Computed values

Compound  Space group  System  Functional  Result  measured
shandite-type Ni3Pb2Se2  R-3m  -  PW91  volume 19.4 Å³ per atom  volume 18.59 Å³/atom (diffraction)
tetragonal Cs2YAgCl6  #123  P4/mmm ordering, 67% unlike pairs  PBE  calculated bandgap energy 2.48 eV  -